Cs2SnI6 (space group Fm-3m, cubic), on the r2SCAN+rVV10 structure by B3LYP => theoretical lowest direct bandgap 1.08 eV
GaCl3 (space group C2/m, monoclinic) by MS2 => volume 32.5 A^3/atom [experiment: volume 29.31 Å³/atom (diffraction)]
Ti3O5(OH)2 (space group C2/m, monoclinic) by optB86b-vdW => volume 11.6 A^3/atom [experiment: volume 11.31 Å³/atom (300 K, diffraction)]
Rh2Si (space group Pnma, orthorhombic) by PBE => cell length a 5.476 angstrom, cell parameter along the b axis 3.958 angstrom, unit cell dimension c 7.431 angstrom [experiment: a = 5.41, b = 3.93, c = 7.38 Å (X-ray diffraction, on the paper's own axes)]
SrMn2As2 (space group P-3m1, trigonal) by r2SCAN => spin magnetic moment of Mn 4.08 μB [experiment: ordered moment 3.6 μB (for Mn, give or take 0.2, at 5 K, by neutron diffraction, on a single crystal)]
grossular garnet Ca3Al2Si3O12 by r²SCAN+D4 => elastic stiffness coefficient c33 332 GPa, elastic stiffness coefficient c44 106 GPa, elastic stiffness coefficient c66 106 GPa [experiment: C44 104.6 GPa (grossular, garnet, single crystal, 298 K, 99 mol% grossular)]
K2EuSiSe5 (space group P2_1/c, monoclinic), on the r2SCAN+rVV10 structure by r²SCAN+U, with Eu²⁺ and U = 5 eV => theoretical energy gap 1.95 eV [experiment: band gap 2.0 eV (monoclinic)]
Pb2V2O5(SeO3)2 (space group P-1) by revTPSS => ΔEf -1.53 eV atom⁻¹